[LDA] ScInN2 (space group Pmmn, #59): lattice constant a = 3.221 Å, lattice constant b = 4.534 Å, lattice constant c = 6.355 Å, density = 6.720 g/cm³, mean distance to the nearest neighbour = 2.222 Å, mean distance from In to its 6 nearest neighbours = 2.294 Å
[PBE] InGaBi2 (space group R-3m, #166): lattice constant a = 4.310 Å, lattice constant c = 21.72 Å, density = 8.591 g/cm³, mean distance to the nearest neighbour = 3.031 Å, shortest distance between two atoms = 2.981 Å
[LDA] SrAg2Sn2 (space group I4/mmm, #139): lattice constant a = 4.610 Å, lattice constant c = 11.30 Å [lab value: a = 4.67, c = 11.73 Å (single crystal, single-crystal X-ray diffraction)]
[PBEsol] MgAu2PbSn2 (space group R3m, #160), Ge substituting for Sn (3-fold site), dopant: Ge, 12.5%: lattice constant a = 4.566 Å, lattice constant c = 23.90 Å, mean distance from the doped site to its 3 nearest neighbours = 2.658 Å, change in volume per atom = -1.181 %
[PBEsol] CdO (space group Fm-3m): lattice constant a = 4.690 Å, density = 8.267 g/cm³, mean distance to the nearest neighbour = 2.345 Å, mean distance from O to its 6 nearest neighbours = 2.345 Å [lab value: a = 4.69 Å (sodium chloride structure, 298 K), density 8150 kg/m³ (cubic, 298 K)]
[LDA] Si7CGe6 (space group P1): lattice constant a = 3.775 Å, lattice constant b = 6.513 Å, lattice constant c = 11.31 Å
[PBE] Ge3Si (space group R-3m): lattice constant a = 4.024 Å, lattice constant c = 39.36 Å
[PBE+D3(BJ)] hafnium diselenide (space group P6_3/mmc, #194): lattice constant a = 3.634 Å, lattice constant c = 12.66 Å, density = 7.715 g/cm³, mean distance to the nearest neighbour = 2.687 Å, mean spacing of the layers = 6.332 Å [lab value: HfSe2 (P-3m1): density 7.46 g/cm³]
[PBEsol] half-Heusler HfNiSi: lattice constant a = 5.720 Å, density = 9.413 g/cm³, mean distance to the nearest neighbour = 2.477 Å, shortest distance between two atoms = 2.477 Å
[PBE] SrCa2Cu3O6 (space group P2/m), Cl substituting for O (site 1 of 2), 1 in 12: lattice constant a = 5.634 Å, lattice constant b = 3.337 Å, lattice constant c = 8.970 Å, mean distance from the doped site to its 2 nearest neighbours = 2.215 Å, change in volume per atom = 5.773 %
[LDA] WMoAgAl5 (space group P4/mmm, #123), Mg substituting for Ag, 1-in-4 replacement: lattice constant a = 3.810 Å, lattice constant c = 8.213 Å, mean distance from the doped site to its 12 nearest neighbours = 2.736 Å, change in volume per atom = -0.249 %
[PBE+D3(BJ)] Al2GaB3N3P3 (space group P-62m, #189): lattice constant a = 5.495 Å, lattice constant c = 6.575 Å
[PBE] MnP-type NiSi (space group Pnma), Sn substituting for Si, 1 in 16 (remark: doubtful: the k-mesh, or the interpolation on it, may be too coarse): lattice constant a = 5.212 Å, lattice constant b = 3.404 Å, lattice constant c = 5.651 Å
[PBEsol] α-zinc chloride: lattice constant a = 5.485 Å, lattice constant c = 10.05 Å [lab value: a = 5.398, c = 10.33 Å (powder, X-ray diffraction)]
[PBE] BaAlSiH (space group P3m1), Ge substituting for Al, under +0.5% of biaxial strain in the (0001) plane (on the ordered crystal's own axes), 1 in 9: lattice constant a = 4.350 Å, lattice constant c = 5.189 Å, change in volume per atom = 0.062 %
[PBE+D3(BJ)] TiSnS3Se (space group P3m1, #156): lattice constant a = 3.556 Å, lattice constant c = 11.55 Å